{"formula": "beta-SnSe", "case": "uniaxial strain ε = -1% along [100]", "xc": "rev-vdW-DF2", "remark": "doubtful: the k-points may have missed a band edge, or a crossing of bands", "calculated band gap [eV]": 0.3, "measured": "unstrained SnSe (orthorhombic layered (GeS type), Pnma): band gap 0.8 eV (single crystal, 300 K, optical reflectance)"}
{"formula": "SnMg4SiO8", "sg": "No. 156", "xc": "HSE06@PBE", "calculated Eg^dir [eV]": 4.738}